Calculated properties

When Y2ZrPd3Al3 (Amm2) is calculated with r²SCAN+rVV10, the average volume per atom is 19.0 Å³/atom.

When AuBi2 (Pa-3) is calculated with r²SCAN+rVV10, the average volume per atom is 27.9 Å³/atom.

When ScMoO4 (P-1) is calculated with r2SCAN, the average volume per atom is 11.5 Å³/atom.

We ran r2SCAN on Ba2Zr3MoF20 (P1) and found that its average volume per atom is 15.2 Å³/atom.

We ran r2SCAN on MgTaN2 (R-3m) and found that its average volume per atom is 10.4 Å³/atom.

We ran r²SCAN+rVV10 on KErTe2 (R-3m) and found that its average volume per atom is 34.2 Å³/atom. When it is measured, the volume is 34.06 Å³/atom (diffraction).

We ran r2SCAN on Mo15N16 (Cm) and found that its average volume per atom is 10.2 Å³/atom.

When TlIn26P27 (F-43m) is calculated with r²SCAN+rVV10, the average volume per atom is 25.5 Å³/atom.

When cubic ZrO is calculated with r2SCAN, the average volume per atom is 12.0 Å³/atom. As measured, it has a volume of 12.33 Å³/atom (diffraction).

We ran r2SCAN on BaZn2As2 (P-3m1) and found that its average volume per atom is 24.1 Å³/atom. When BaZn2As2 (Pnma) is measured, the volume is 23.19 Å³/atom (diffraction).

We ran r2SCAN on HoPdGa2 (Cmcm) and found that its average volume per atom is 18.0 Å³/atom.

We ran rev-vdW-DF2 on RbSnF3 (R-3) and found that its average volume per atom is 21.1 Å³/atom. Experiment gives RbSnF3 (P21/c) a volume of 20.64 Å³/atom (296 K, diffraction).

We ran PBEsol on Sc4IrIn3 (P4/mmm) and found that its average volume per atom is 20.3 Å³/atom.

When Ta2CoB2 (P4/mbm) is calculated with r2SCAN, the average volume per atom is 11.2 Å³/atom.

We ran r2SCAN on K2ZnI4 (P21/m) and found that its average volume per atom is 42.0 Å³/atom.

We ran r²SCAN+U on NaFeSnO4 (Pmc21) and found that its average volume per atom is 11.3 Å³/atom.

When CaNb2O6 (Pm-3) is calculated with HSE06, the average volume per atom is 13.0 Å³/atom. When CaNb2O6 (Pbcn) is measured, the volume is 12.41 Å³/atom (diffraction).

We ran r2SCAN on ordered Mg0.2Hg0.4Cd0.4Te (I-4m2) and found that its average volume per atom is 35.0 Å³/atom.

We ran r2SCAN on Y2Fe2Ga2C (C2/m) and found that its average volume per atom is 16.8 Å³/atom.

When Cd2Zn2Te3Se (C2) is calculated with HSE06+D3, the average volume per atom is 28.9 Å³/atom.

We ran r2SCAN on M'-fergusonite HoTaO4 and found that its average volume per atom is 12.1 Å³/atom.

We ran r²SCAN+rVV10 on Ta2Be (I4/mcm) and found that its average volume per atom is 14.6 Å³/atom.

When K2GeSe3 (P-1) is calculated with HSE06+D3, the average volume per atom is 29.4 Å³/atom.

We ran HSE06 on Sr3In2O6 (I4/mmm) and found that its average volume per atom is 15.7 Å³/atom.